Computed values

## ordered Hf0.5Zr0.25Ti0.25N [C2/m]
r²SCAN results
volume per atom: 11.2 Å³ per atom

## TiS3 (titanium trisulfide) [P2_1/m]
rev-vdW-DF2 results
volume per atom: 18.3 Å³ per atom
measured: volume 18.12 Å³/atom (293 K, diffraction)

## Sr2AsAt [R-3m]
r²SCAN results
volume per atom: 37.5 Å³ per atom

## MgZnHg4Se6 [Cm]
r²SCAN results
volume per atom: 27.8 Å³ per atom

## Ga2Al2NP3 [P3m1]
SevenNet-l3i5+D3(BJ) (machine-learned potential) results
volume per atom: 17.5 Å³ per atom

## V6AlFeN2 [Amm2]
MACE-MPA-0 (machine-learned potential) results
volume per atom: 11.6 Å³ per atom

## Ti2CuH2 [I4/mmm]
r²SCAN results
volume per atom: 10.0 Å³ per atom

## CrB2 (chromium diboride) [R-3m]
GGA-PBEsol results
volume per atom: 7.7 Å³ per atom
measured: CrB2 (P6/mmm): volume 7.82 Å³/atom (diffraction)

## YPdGe2 [Cmcm]
SevenNet-l3i5 (machine-learned potential) results
volume per atom: 19.9 Å³ per atom

## CaMgCu [P4/nmm]
r²SCAN results
volume per atom: 23.1 Å³ per atom

## PdCo3SiGe3 [Cm]
GGA-PBEsol results
volume per atom: 13.3 Å³ per atom

## RuPtNi2 [P4/mmm]
r²SCAN results
volume per atom: 12.5 Å³ per atom

## CaZn2Al2 [I4/mmm]
GGA-PBEsol results
remark: doubtful: it relaxed to a cell whose proportions differ from the given one's by over 8%
volume per atom: 18.7 Å³ per atom

## Hf6Rh8NiPt [I4/mmm]
MACE-MPA-0 (machine-learned potential) results
volume per atom: 16.3 Å³ per atom

## rock-salt SrSe [Fm-3m]
r²SCAN results
volume per atom: 30.9 Å³ per atom
measured: volume 30.23 Å³/atom (diffraction)

## VSn2Se6 [C2/m]
rev-vdW-DF2 results
volume per atom: 24.1 Å³ per atom